How well do first-principles methods describe GdNiAl (P-62m)?

### Lattice constant a
| source | value | notes |
|---|---|---|
| DFT-PBEsol | 6.896 Å | calculated |
| experiment | 7.013 Å | polycrystal, powder X-ray diffraction |

### Lattice constant c
| source | value | notes |
|---|---|---|
| DFT-PBEsol | 3.891 Å | calculated |
| experiment | 3.914 Å | polycrystal, powder X-ray diffraction |